DFT results

compound; space group; case; theory; remark; result; lab value
tetragonal HfN4Ti2V; P4mm, #99; neutral vanadium antisite on the hafnium site, 32 atoms per supercell; DFT-HSE06; -; "average DOS within approximately ±0.4 eV of the Fermi level 0.261 states/eV per atom; near-EF spin polarization -20.96 %; total spin moment per cell 6.59 μ_B; maximum local spin moment 1.844 μ_B"; -
orthorhombic AsMgRu; Pnma, #62; neutral nitrogen at an interstitial site, pure-element reservoirs, 24-atom supercell; DFT (LDA); doubtful: it includes the strain energy of another functional's geometry; E_f 0.35 eV; -
orthorhombic CaCuLaSe2Te; Cmcm, #63; neutral calcium-site vacancy, pure-element reservoirs, 36-atom supercell; PET-MAD-S 1.6 (machine-learned potential); -; E_f 4.64 eV; -
orthorhombic AuS4V2; Imm2, #44; (110) surface plane, 15.3 Å slab; r²SCAN+SOC; -; work function Φ 4.97 eV; -
CuAu-type IrNb; -; tantalum-on-iridium substitution, 1 out of 16; DFT-PBEsol; doubtful; substitution energy 1.44 eV; -
Pt3CuAl2; P4/mmm; (110) surface, 6.0 Å film; DFT-PBEsol; doubtful; average DOS within approximately ±0.2 eV of the Fermi level 0.479 states/eV per atom; -
orthorhombic Bi3GeO7; C2221, #20; -; MVS; -; average DOS within approximately ±0.4 eV of the Fermi level 0.262 states/eV per atom; -
NiAs-type CoS; P63/mmc; (10-10) surface, 14.3 Å film; DFT-PBEsol; -; calculated band gap Eg 0.00 eV; -
trigonal germanium monosulfide (GeS); P3m1, #156; two-dimensional crystal, 2L; EV93; doubtful; valence band maximum below the vacuum level 5.98 eV; GeS (orthorhombic (GeS-type, Pnma)): ionisation energy = 5.7 eV (photoemission)
CdI2-type titanium ditelluride; -; two-dimensional crystal, number of layers: 1; rev-vdW-DF2; -; average DOS within approximately ±0.2 eV of the Fermi level 0.499 states/eV per atom; -
tetragonal ordered Ga0.5Al0.5Bi; I-42d, #122; (110) surface plane, 6.7 Å slab; HSE12; -; calculated minimum vertical band gap 0.852 eV; -
enargite-type Cu3S4Sb; -; germanium-on-copper substitution (site 2 of 2), 1 out of 12; HISS; -; average DOS within approximately ±0.4 eV of the Fermi level 0.184 states/eV per atom; -
HfMoAs; P-62m; (10-10) surface, 18.3 Å film; DFT-r2SCAN; -; surface energy γ 2.12 J/m2; -
orthorhombic ordered MgSc2Sn1.5Si0.5; Amm2, #38; -; SCAN+rVV10; doubtful: it includes the strain energy of another functional's geometry; ΔEf -0.63 eV per atom; -
rhombohedral BaHf4S8; R-3m, #166; neutral hafnium-site vacancy (site 2 of 2), pure-element reservoirs, 26-atom supercell; DFT-HSE06; doubtful: it includes the strain energy of another functional's geometry; E_f 5.90 eV; -
orthorhombic molybdenum triiodide (MoI3); Pmmn, #59; neutral iodine-site vacancy (site 3 of 4), 32 atoms per supercell; DFT-r2SCAN; -; "total spin moment per cell 1 μ_B; maximum local spin moment 2.546 μ_B"; -
monoclinic Co3Ir2PtTi2; C2/m, #12; -; DFT-HSE06; -; K0 269 GPa; -
hexagonal Zn3Zr; P63/mmc, #194; (0001) surface plane, 10.8 Å slab; DFT-PBEsol; -; surface energy γ 1.64 J/m2; -
cubic AgAl4Ni7Ti4; P-43m, #215; -; DFT-PBEsol; -; "average DOS within approximately ±0.4 eV of the Fermi level 0.735 states/eV per atom; highest Γ-point phonon frequency of the simulation cell 362.2 1/cm"; -
Cd3ZnSe4; P-43m; In substituting for Zn, 1 in 4; PET-OMat-S (machine-learned potential); -; substitution energy 0.54 eV; -
Zr4CoP; P4/mcc; Al substituting for Co, 1 in 4; MACE-MPA-0 (machine-learned potential); -; substitution energy -0.19 eV; -
HfTi2N3; C2/m; -; DFT-PBEsol; -; ΔEf -1.95 eV per atom; -
cubic Pb3S4Zn; Pm-3m, #221; -; SevenNet-l3i5 (machine-learned potential); -; K0 55 GPa; -
tetragonal Co2HfSc; P4/mmm, #123; (110) surface plane, 8.8 Å slab; DFT (LDA); -; net spin moment 0.00 μB per atom; -